Calculated properties

Q: What does GGA-PBEsol give for hcp Sc (P63/mmc) (at 6 GPa)?
A: The Debye characteristic temperature from elastic data is 404.6 K.
As measured, Sc (P63/mmc) at ambient pressure has a Debye temperature of 360 K (compiled low-temperature limit).

Task: estimate the GGA-PBEsol result for NbTaW$_{2}$ (P4/mmm).
Answer: Debye characteristic temperature from elastic data 299.2 K

Task: estimate the SevenNet-l3i5 (machine-learned potential) result for Cu3LaAl2O6 (C2/m).
Answer: Debye characteristic temperature from elastic data 459.2 K

Task: estimate the optB88-vdW result for YGaN$_{2}$ (P$\bar{4}$m2).
Answer: Debye characteristic temperature from elastic data 344.6 K